Computed values

Within DFT (r2SCAN), half-Heusler CoNbSb (on the lattice of CoZnSb) (remark: doubtful: the cells may be in different spin or electronic states, so their differences needn't come from the stated change) is found to have a net magnetization of 0.3 μ_B/atom.
MnNiIrPt (Pmmm) was studied in PBEsol+SOC, where its net magnetization equals 0.9 μ_B/atom.
Within PBEsol+U, tetragonal AgMn₂InTe₄ (I4̄2m, no. 121) (+0.75% biaxial strain in the (001) plane) is found to have a net magnetization of 0.0 μ_B/atom.
Within hybrid DFT (HSE06), Y4ZrTiZn6 (C2/m) is found to have a net magnetization of 0.0 μ_B/atom.
Within WC, tetragonal GdTeCl (P4/nmm, no. 129) is found to have a net magnetization of 2.3 μ_B/atom.
Within hybrid DFT (HSE06), hexagonal Mn₃Ge (P6₃/mmc, no. 194) is found to have a net magnetization of 3.2 μ_B/atom. As measured, Mn3Ge (D0_22, I4/mmm) has a saturation moment per atom of 0.23 μB (298 K, composition Mn3.4Ge).
Within DFT-LDA, tetragonal MnFe₂ZnN (P4/mmm, no. 123) (+2% biaxial strain in the (110) plane, other dimensions held) is found to have a net magnetization of 0.9 μ_B/atom.
delafossite cuprous ferrite was studied in r2SCAN+rVV10, where its net magnetization equals 1.2 μ_B/atom. As measured, it has a saturation moment per atom of 1.25 μB (delafossite, rhombohedral, powder, in a saturating field, 8 K, pulsed-field magnetization).
infinite-layer LaNiO₂ (-3% biaxial strain in the (100) plane) was studied in DFT (r2SCAN), where its net magnetization equals 0.2 μ_B/atom.
Within DFT (PBEsol), Ti2FeIr2PdAl2 (P-4m2) (+2% biaxial strain in the (001) plane, other dimensions held) is found to have a net magnetization of 0.1 μ_B/atom.
orthorhombic Sr₂FeO₃ (Immm, no. 71) was studied in DFT (PBEsol), where its net magnetization equals 0.4 μ_B/atom.
wolframite nickel(II) tungstate was studied in SCAN+rVV10 (remark: not the ground state), where its net magnetization equals 0.3 μ_B/atom.
Within TM, MgCr2O5 (Cmcm) is found to have a net magnetization of 0.5 μ_B/atom.
Within hybrid DFT (HSE06), cubic manganese aluminum (MnAl) (Pm3̄m, no. 221) (+2% biaxial strain in the (111) plane) is found to have a net magnetization of 1.8 μ_B/atom.
orthorhombic Cs₂Ni₂CoS₄ (Fmmm, no. 69) was studied in r2SCAN0, where its net magnetization equals 0.1 μ_B/atom.
Within MS-PBEl, cubic V₃In (Pm3̄n, no. 223) is found to have a net magnetization of 0.5 μ_B/atom.
monoclinic RuHCl₆ (C2/m, no. 12) (at 2 GPa) was studied in DFT-LDA, where its net magnetization equals 0.0 μ_B/atom.
Within hybrid DFT (HSE06), Sr2MnI6 (P-31m) is found to have a net magnetization of 0.6 μ_B/atom.
monoclinic Mn₂ReFeB₄ (Pm, no. 6) was studied in AM05, where its net magnetization equals 0.7 μ_B/atom.
Within SCAN+rVV10, cubic MnCu₄In (F4̄3m, no. 216) is found to have a net magnetization of 0.7 μ_B/atom.
tetragonal Rh₂AgCu₃ (P4/mmm, no. 123) was studied in AM05, where its net magnetization equals 0.1 μ_B/atom.
tetragonal HfTiMnRu (P4mm, no. 99) was studied in DFT (PBEsol), where its net magnetization equals 0.1 μ_B/atom.
Within WC, Co2Si (Fm-3m) (+1% biaxial strain in the (001) plane) (remark: doubtful) is found to have a net magnetization of 0.1 μ_B/atom.
Within DFT (r2SCAN), orthorhombic TaVIr₂O₈ (Immm, no. 71) (+1% biaxial strain in the (001) plane, other dimensions held) is found to have a net magnetization of 0.0 μ_B/atom.